rigid-ion Morse (force field) gives ZnMgO2 (space group C2, #5) (+0.75% uniaxial strain along [010]) an average volume per atom of 11.9 Å3/atom. r²SCAN predicts that L12 Au3Ag (space group Pm-3m) has an average volume per atom of 17.7 Å3/atom. GGA-PBE gives Ti2ZrPb3O9 (space group Cmm2, #35) (at 5 GPa) an average volume per atom of 13.2 Å3/atom. MEAM (force field) predicts that Co4NiAl5 (space group P4/m) (-1.2% biaxial strain in the (001) plane) has an average volume per atom of 11.6 Å3/atom. GGA-PBE gives GaInCu2Se4 (space group I-4, #82) (+1.5% biaxial strain in the (001) plane) an average volume per atom of 24.4 Å3/atom. Stillinger-Weber (force field) gives Cd7ZnS4Te4 (space group R3m) (+2% uniaxial strain along [0001]) an average volume per atom of 28.4 Å3/atom. GGA-PBE gives AlMgSe2I (space group P2/m, #10) an average volume per atom of 28.5 Å3/atom. GGA-PBE gives Zn3CdS4 (space group P3m1, #156) an average volume per atom of 21.6 Å3/atom. r²SCAN predicts that BNO4 (space group P3121, #152) has an average volume per atom of 7.6 Å3/atom. MACE-MPA-0 (machine-learned potential) predicts that In2NP (space group P-4m2) has an average volume per atom of 20.5 Å3/atom. GGA-PBE gives PdHfSi2 (space group Pmma, #51) an average volume per atom of 16.3 Å3/atom. GGA-PBE gives AuCuCd4Sn4 (space group C2) an average volume per atom of 24.2 Å3/atom. MACE-MPA-0+D3(BJ) (machine-learned potential) gives InCsO2 (space group P63/mmc, #194) (at 8 GPa) an average volume per atom of 16.0 Å3/atom. PET-OMAD-S (machine-learned potential) predicts that Nb3Ta (space group Fm-3m, #225) (-2% biaxial strain in the (001) plane) has an average volume per atom of 17.3 Å3/atom. SevenNet-0 (machine-learned potential) gives Pt2SbAs (space group P-6m2, #187) (-1% biaxial strain in the (0001) plane) an average volume per atom of 19.7 Å3/atom. GGA-PBEsol predicts that Nb2Ta2AsP3 (space group Cm, #8) (-2.4% biaxial strain in the (010) plane) has an average volume per atom of 15.5 Å3/atom. GGA-PBEsol gives VBiO3 (space group R3m, #160) an average volume per atom of 12.2 Å3/atom. GGA-PBE predicts that MoWSiN (space group Pmm2, #25) has an average volume per atom of 12.9 Å3/atom. r²SCAN gives Al4NPAs2 (space group R3m, #160) (at 6 GPa) an average volume per atom of 17.8 Å3/atom. GGA-PBE gives Sn2CuAu (space group P-3m1, #164) (-1.5% uniaxial strain along [1-100]) an average volume per atom of 21.4 Å3/atom. MACE-MPA-0+D3(BJ) (machine-learned potential) predicts that TiZrBa2O6 (space group P4/mmm, #123) (+2% biaxial strain in the (001) plane) has an average volume per atom of 14.4 Å3/atom. MACE-MPA-0 (machine-learned potential) gives Sc2InLaO6 (space group R3, #146) an average volume per atom of 14.6 Å3/atom. GFN1-xTB (tight binding) predicts that CSi2 (space group P-3m1, #164) has an average volume per atom of 16.0 Å3/atom. MEAM (force field) predicts that MnFe5Co (space group Cm) (+0.5% biaxial strain in the (100) plane) has an average volume per atom of 11.8 Å3/atom. RPBE gives PbSnGe2 (space group R3m, #160) an average volume per atom of 33.0 Å3/atom. GGA-PBE predicts that GaNdGe (space group P-6m2, #187) (remark: not the ground state) has an average volume per atom of 22.8 Å3/atom. rigid-ion Morse (force field) predicts that TiZr3O8 (space group C222, #21) (-0.75% biaxial strain in the (100) plane) has an average volume per atom of 13.5 Å3/atom. GGA-PBE predicts that ScPb2SbO6 (space group Fm-3m) has an average volume per atom of 13.6 Å3/atom. GGA-PBEsol gives mercury sulfide (HgS) (space group P63mc, #186) (started as P63mc (form 2)) an average volume per atom of 25.5 Å3/atom. In the lab, HgS (F-43m) shows a volume of 25.05 Å³/atom (diffraction). PET-MAD-S 1.6 (machine-learned potential) predicts that Re2N3F3 (space group C2, #5) (+1.5% uniaxial strain along [001]) has an average volume per atom of 12.8 Å3/atom. PET-OMAD-S+D3(BJ) (machine-learned potential) predicts that Ta2O5 (space group Pmm2) (-3% biaxial strain in the (001) plane) has an average volume per atom of 11.8 Å3/atom. As measured, unstrained Ta2O5 (Pmmm) has a volume of 12.73 Å³/atom (diffraction). MACE-MPA-0 (machine-learned potential) predicts that MoWO6 (space group Amm2, #38) (at 1.5 GPa) has an average volume per atom of 14.5 Å3/atom.